First-principles data

olivine FePO4 (Pnma)
functional: r²SCAN+U
largest atomic magnetic moment: 3.97 Bohr magnetons
magnetisation μ_0M: 0.00 T
magnetic energy difference ΔE = E_other − E_FM (lowest-energy other order): -56 meV per magnetic atom
experiment: ordered moment = 4.15 μB (for Fe, at 2 K, by neutron diffraction, on a powder)

Fe3Pt7 (P4/mmm)
functional: r2SCAN
largest atomic magnetic moment: 3.61 Bohr magnetons
magnetisation μ_0M: 0.00 T
magnitude of the spin polarisation P at the Fermi energy: 0.00 %
magnetic energy difference ΔE = E_other − E_FM (lowest-energy other order): -11 meV per magnetic atom

Cu4O(AsO4)2 (P21/c)
functional: r2SCAN
largest atomic magnetic moment: 0.71 Bohr magnetons
magnetisation μ_0M: 0.00 T
magnetic energy difference ΔE = E_other − E_FM (lowest-energy other order): -21.3 meV per magnetic atom

MnAl7W12O48 (P1)
functional: r2SCAN
remark: the magnetic order is undecided
largest atomic magnetic moment: 3.22 Bohr magnetons
magnetisation μ_0M: 0.04 T
magnetic energy difference ΔE = E_other − E_FM (lowest-energy other order): 0.0 meV per magnetic atom

CaCe2B2N4 (Immm)
functional: r2SCAN
largest atomic magnetic moment: 0.36 Bohr magnetons
magnetisation μ_0M: 0.00 T
magnetic energy difference ΔE = E_other − E_FM (lowest-energy other order): -7 meV per magnetic atom

Ba7BiW16O48 (P1)
functional: r²SCAN+U
largest atomic magnetic moment: 0.48 Bohr magnetons
magnetisation μ_0M: 0.18 T
magnetic energy difference ΔE = E_other − E_FM (lowest-energy other order): 5 meV per magnetic atom

Gd2O2Te (I4/mmm)
functional: r2SCAN
largest atomic magnetic moment: 6.85 Bohr magnetons
magnetisation μ_0M: 0.00 T
magnetic energy difference ΔE = E_other − E_FM (lowest-energy other order): -6 meV per magnetic atom

V5GeSi2 (Fmmm)
functional: r2SCAN
remark: the magnetic order is undecided
largest atomic magnetic moment: 0.37 Bohr magnetons
magnetisation μ_0M: 0.00 T
magnitude of the spin polarisation P at the Fermi energy: 0.00 %
magnetic energy difference ΔE = E_other − E_FM (lowest-energy other order): -1 meV per magnetic atom

La15Cu16ScO48 (R3)
functional: r²SCAN+U
largest atomic magnetic moment: 0.80 Bohr magnetons
magnetisation μ_0M: 0.00 T

DyFeO3 (Pnma)
functional: r²SCANh
remark: 4f moments left out
largest atomic magnetic moment: 3.93 Bohr magnetons
magnetisation μ_0M: 0.00 T
magnetic energy difference ΔE = E_other − E_FM (lowest-energy other order): -217 meV per magnetic atom
experiment: saturation magnetisation = 0.0128 T (orthoferrite, weak net moment of canted antiferromagnet)

Gd2GeB2O8 (P21/c)
functional: r2SCAN
remark: the magnetic order is undecided
largest atomic magnetic moment: 6.88 Bohr magnetons
magnetisation μ_0M: 0.00 T
magnetic energy difference ΔE = E_other − E_FM (lowest-energy other order): -1 meV per magnetic atom

Co2TaAl (Fm-3m)
functional: r2SCAN
largest atomic magnetic moment: 1.18 Bohr magnetons
magnetisation μ_0M: 0.45 T
magnitude of the spin polarisation P at the Fermi energy: 100 %
magnetic energy difference ΔE = E_other − E_FM (lowest-energy other order): 133 meV per magnetic atom
experiment: ordered moment = 0.75 μB (for Co), saturation moment per atom = 0.375 μB

VCo2Ni (R-3m)
functional: r2SCAN
largest atomic magnetic moment: 1.13 Bohr magnetons
magnetisation μ_0M: 0.30 T
magnitude of the spin polarisation P at the Fermi energy: 37 %

Y2Ni21B6 (Fm-3m)
functional: r2SCAN
largest atomic magnetic moment: 0.41 Bohr magnetons
magnetisation μ_0M: 0.04 T
magnitude of the spin polarisation P at the Fermi energy: 12 %
magnetic energy difference ΔE = E_other − E_FM (lowest-energy other order): 4 meV per magnetic atom

LiMnI3 (C2/m)
functional: r²SCAN+rVV10
largest atomic magnetic moment: 4.39 Bohr magnetons
magnetisation μ_0M: 0.00 T
magnetic energy difference ΔE = E_other − E_FM (lowest-energy other order): -36 meV per magnetic atom

Y16Al15CrO48 (P-1)
functional: r²SCAN0
remark: the magnetic order is undecided
largest atomic magnetic moment: 2.41 Bohr magnetons
magnetisation μ_0M: 0.04 T